trigonal Te (P3121), +1.5% biaxial strain in the (10-10) plane / PET-OMAD-S (machine-learned potential) / V/N 32.1 Å^3/atom [observed: unstrained Te (P3121): volume = 34.00 Å³/atom (diffraction)]